Calculated properties

IrNbP (space group P-62m) by DFT-PBEsol => DOS within ~0.2 eV of EF 0.688 states/eV per atom, isotropic shear modulus μ (Hill approximation) 105.7 GPa, Young's modulus (Voigt–Reuss–Hill average) 279.7 GPa, C11 415.6 GPa, C12 200.9 GPa, C13 207.7 GPa
NbScO4 (space group Pnc2) by DFT-PBEsol => static dielectric constant 27
Zn3S2Te (space group I-4m2) by PET-OMat-S (machine-learned potential) (remark: without LO-TO splitting) => highest phonon wavenumber at q = 0 (without LO–TO splitting) 290 cm^-1
ZnHgS2 (space group Pmc2_1) by DFT-PBEsol => conduction-band effective mass 0.08 mₑ
Ba3Pt3AlZn2In3 (space group Cm) by DFT-PBEsol => DOS within ~0.4 eV of EF 0.577 states/eV per atom, isotropic shear modulus μ (Hill approximation) 21.17 GPa, Young's modulus (Voigt–Reuss–Hill average) 56.50 GPa, ω_max(Γ) of the simulation cell 318.3 cm^-1, Poisson's ratio νH in the Hill approximation 0.334, longitudinal wave velocity of the polycrystalline aggregate 3.254 km/s
Mn4ZrTa (space group F-43m) by DFT (r2SCAN) (remark: doubtful) => longitudinal wave velocity of the polycrystalline aggregate 5.598 km/s, polycrystalline transverse sound velocity 3.077 km/s, elastic-constant Debye temperature TD 422.0 K
SrGeAs2O8 (space group C2/m) by GW (G₀W₀@HSE06) => calculated band gap 6.4 eV
CaTi2Ga4 (space group I4/mmm) by PBEsol+DMFT => long-time d-shell moment in the paramagnet (maximum over sites) 0.345 Bohr magnetons, largest instantaneous d-shell magnetic moment 1.677 Bohr magnetons, mass enhancement factor 1.220
SnPdBa (space group P6_3/mmc) by LDA (VWN) => DOS within ~0.2 eV of EF 1.048 states/eV per atom
rock-salt TiN (space group Fm-3m), (001) biaxial strain, ε = +1.5% by optPBE-vdW => ab-plane ρ × λ 6.319 10⁻¹⁶ Ω m², ρ0 × λ (∥ c) 6.063 10⁻¹⁶ Ω m², ΔE vs. the undeformed cell 8.251 meV/atom, average in-plane normal stress (+ tensile, − compressive) 8.881 GPa
Al4ZnCdO8 (space group F-43m) by DFT-PBEsol (remark: doubtful) => κl,avg (300 K) 11.12 W/(m·K), mean phonon thermal conductivity κph at 300 K, excluding phonon-isotope scattering 11.34 W/(m·K)
Ga4AlP3As2 (space group Imm2) by MACE-MPA-0 (machine-learned potential) => volume per atom 22 Å³ per atom
Zr3Mg (space group Cmcm) by DFT-PBEsol => bulk modulus 82 GPa
CdAu (space group R-3m) by DFT-PBEsol => volume per atom 18 Å³ per atom [experiment: CdAu (Pm-3m): volume = 18.30 Å³/atom (diffraction)]
Cu2MgSnS2Se2 (space group C2) by r2SCAN+D3(BJ) (remark: doubtful: it includes the strain energy of another functional's geometry) => formation enthalpy -0.7 eV/atom
SnFeMn2 (space group F-43m) by DFT-PBEsol (remark: doubtful) => net magnetization 0.5 μB/atom [experiment: SnFeMn2 (alloy, P63/mmc): saturation moment per atom = 1.045 μB (5 K, neutron powder diffraction)]
chalcopyrite ZnSnN2 (space group I-42d), at 7.5 GPa by DFT (LDA) (remark: without LO-TO splitting) => highest phonon wavenumber at q = 0 (without LO–TO splitting) 680 cm^-1
InLi2I3 (space group P-4m2), at 4 gigapascals by SevenNet-l3i5 (machine-learned potential) => volume per atom 29 Å³ per atom
MoN (space group P63/mmc), -1.2% biaxial strain in the (11-20) plane by DFT (r2SCAN) (remark: without LO-TO splitting) => highest phonon wavenumber at q = 0 (without LO–TO splitting) 626 cm^-1
Ga2AlCd3Sb3Te3 (space group Cm) by DFT (r2SCAN) => conduction-band effective mass 0.05 mₑ
KHCl2 (space group I4/mcm), constrained to the KHBr2 lattice by DFT-PBEsol => calculated Eg^dir 5.098 eV
MgO (space group Fm-3m) by PET-OMAD-S (machine-learned potential) => isotropic shear modulus μ (Hill approximation) 126.8 GPa, Young's modulus (Voigt–Reuss–Hill average) 302.3 GPa, C11 296.0 GPa, C12 97.25 GPa, C44 149.3 GPa, Poisson's ratio νH in the Hill approximation 0.192 [experiment: shear modulus = 131 GPa, Young's modulus = 310 GPa (ceramic, typical value), C11 = 286 GPa (single crystal, 293 K, ultrasonic), C12 = 95.4 GPa (rocksalt, single crystal, Brillouin scattering), C44 = 156 GPa (cubic, single crystal, 298 K), Poisson's ratio = 0.18 (rock salt, 293 K)]
Ta2NiS6 (space group P4_2/mnm) by hybrid DFT (HSE06) => volume per atom 19 Å³ per atom
BaPbSe2 (space group R-3m) by hybrid DFT (HSE06) => formation enthalpy -1.4 eV/atom
AlIr2Mg2 (space group Immm) by vdW-DF-C09 (remark: doubtful: it includes the strain energy of another functional's geometry) => formation enthalpy -0.5 eV/atom
TlGeGaF6 (space group P3), constrained to the TlSnGaF6 lattice by DFT (r2SCAN) (remark: doubtful; without LO-TO splitting) => highest phonon wavenumber at q = 0 (without LO–TO splitting) 586 cm^-1
In2MoSbO8 (space group Cmmm) by r2SCAN-L (remark: not the ground state) => calculated band gap 0.7 eV
wurtzite BeS (space group P63mc), at 4 GPa by HSE06+BSE => lowest direct exciton binding energy 0.424 eV, n_BSE(589 nm) 2.498
SnSiGe2 (space group P-4m2), (001) biaxial strain, ε = -0.75% by PET-OMat-S (machine-learned potential) => ΔE vs. the undeformed cell 0.859 meV/atom, average in-plane normal stress (+ tensile, − compressive) -0.712 GPa
AlRbPH (space group P6_3mc), (0001) biaxial strain, ε = +1.5% by PET-OMAD-S (machine-learned potential) => lowest zone-center optical phonon frequency (negative if imaginary) 61.42 cm^-1
TlCuI4 (space group I-4) by DFT-PBEsol => C13 7.65 GPa, C33 17.83 GPa, C44 8.08 GPa, Poisson's ratio νH in the Hill approximation 0.232, longitudinal wave velocity of the polycrystalline aggregate 1.683 km/s, polycrystalline transverse sound velocity 0.994 km/s
Mg2BeO3 (space group Imm2) by DFT (r2SCAN) => lowest zone-center optical phonon frequency (negative if imaginary) 215.5 cm^-1, average electronic part of the relative permittivity 2.907, directionally averaged long-wavelength refractive index 1.705